First-principles data

Calculations on C4H6Cl10Si4 [P-1] (at 8 GPa) with LDA yield a volume of 13.1 A^3/atom. Experimentally, C4H6Cl10Si4 (P-1) at ambient pressure has a volume of 18.94 Å³/atom (293 K, diffraction). Calculations on antiperovskite Ba3SnO [Pm-3m] with mBEEF yield a volume of 32.9 A^3/atom. As measured, Ba3SnO (Pm-3m) has a volume of 32.34 Å³/atom (diffraction). With r2SCAN, we obtain for MgPbSSe [R3m, #160] (at p = 6 GPa) a volume of 21.6 A^3/atom. With r2SCAN, we obtain for Al₃Fe₅ [Cmmm, #65] (uniaxial strain ε = +1.5% along [001]) (remark: doubtful: it relaxed to a cell whose proportions differ from the given one's by over 8%) a volume of 12.7 A^3/atom.